Simulation summary

crystal & space group & system & functional & remark & result & experiment \\
\hline
CsLiMnTe$_2$ & I$\bar{4}$m2, No. 119 & +1.6% biaxial strain in the (001) plane & WC & not the ground state & net magnetization 1.00 μB per atom & - \\
PbIrF$_6$ & R$\bar{3}$, No. 148 & - & SevenNet-l3i5 (machine-learned potential) & - & lowest zone-centre optic mode frequency (negative when imaginary) 69.25 cm^-1 & - \\
BaPbSe$_2$ & R$\bar{3}$m, No. 166 & - & DFT-PBEsol & - & harmonic average of the effective mass of holes over crystal directions 0.343 mₑ; arithmetic mean of the Voigt and Reuss shear moduli 23.88 GPa; Young's modulus (Voigt–Reuss–Hill average) 61.16 GPa; C$_{11}$ 75.72 GPa; C$_{12}$ 24.43 GPa & - \\
MgCd$_2$P$_2$ & P$\bar{3}$m1, No. 164 & - & DFT (r2SCAN) & - & formation energy per atom -0.30 eV/atom & - \\
Al$_2$InGaPSb$_3$ & Amm2, No. 38 & - & vdW-DF2 & without LO-TO splitting & ω$_{max}$(Γ) 308 cm^-1 & - \\
ordered Mg$_{0.75}$Cd$_{0.25}$ & Fm$\bar{3}$m, No. 225 & on the lattice of Mg3Nd & DFT-PBEsol & - & ⟨d$_{NN}$⟩ 3.193 Å; average Cd-site bond length (8 nearest neighbors) 3.193 Å & - \\
Li$_4$RaSb$_2$ & R$\bar{3}$m, No. 166 & +1% biaxial strain in the (0001) plane, other dimensions held & revTPSS & - & strain-induced change in total energy 1.229 meV/atom; direction-averaged in-plane stress σ$_{ip}$ (positive for tension) 0.763 GPa & - \\
CdO & Fm-3m & -0.75% biaxial strain in the (110) plane & hybrid DFT (HSE06) & without LO-TO splitting & ω$_{max}$(Γ) 269 cm^-1 & unstrained CdO (rocksalt, Fm-3m): highest zone-centre phonon 262 cm⁻¹ (infrared measurements) \\